With DFT (r2SCAN), we obtain for Y2InGaO6 (space group R3, #146) (P = 4 GPa) a mean atomic volume of 12.5 Å³ per atom. With AM05, we obtain for Sn4S2SeTe (space group Cmmm, #65) a mean atomic volume of 26.4 Å³ per atom. Calculations on TiVC2 (space group R-3m, #166) with LAK yield a mean atomic volume of 9.7 Å³ per atom. With DFT-PBEsol, we obtain for Na2TaNbO6 (space group P4/mmm, #123) a mean atomic volume of 12.3 Å³ per atom. With PBE+D3(BJ), we obtain for W2Mo2Se7Te (space group Pm, #6) ((001) plane strained biaxially by +2%) a mean atomic volume of 21.0 Å³ per atom. With PET-OMat-S (machine-learned potential), we obtain for W3MoO12 (space group I4mm, #107) (+1% axial strain in the [110] direction) a mean atomic volume of 14.4 Å³ per atom. Calculations on lautite (CuAsS) ((010) plane strained biaxially by -1%) with DFT (r2SCAN) yield a mean atomic volume of 19.1 Å³ per atom. In the lab, unstrained CuAsS (Pnma) shows a volume of 19.37 Å³/atom (diffraction). Calculations on normal spinel Mg2TiO4 (P = 10 GPa) with DFT-PBE yield a mean atomic volume of 10.2 Å³ per atom. With GFN1-xTB (tight binding), we obtain for Ge5C (space group P-62m) a mean atomic volume of 19.7 Å³ per atom. Calculations on ZrGeSiO6 (space group P2, #3) with DFT-PBEsol yield a mean atomic volume of 18.2 Å³ per atom. Calculations on LaYAl2O6 (space group R32) (+2% biaxial strain in the (0001) plane) with PET-MAD-S 1.6 (machine-learned potential) yield a mean atomic volume of 10.9 Å³ per atom. Calculations on ZrTaSiGe (space group Pmm2) (-1% biaxial strain in the (010) plane) with DFT-PBEsol yield a mean atomic volume of 16.8 Å³ per atom.